First-principles data

fcc Sr; BLYP; volume: 56.1 Å³/atom; vs experimental value: volume = 56.32 Å³/atom (diffraction)
NbTbBa2O6 (I4/m); revPBE+D3; volume: 15.2 Å³/atom; vs experimental value: volume = 15.19 Å³/atom (diffraction)
EuPO4 (P21/c); PBE0; bulk modulus: 123 GPa; vs experimental value: bulk modulus = 127 GPa (polycrystal)
alpha-Bi2O3; r2SCAN+D4; lattice constant a: 5.861 Å; lattice constant b: 8.125 Å; lattice constant c: 7.471 Å; cell angle β: 112.83 degrees; vs experimental value: a = 5.849, b = 8.166, c = 7.51 Å (monoclinic alpha, P21/c setting, on the paper's own axes)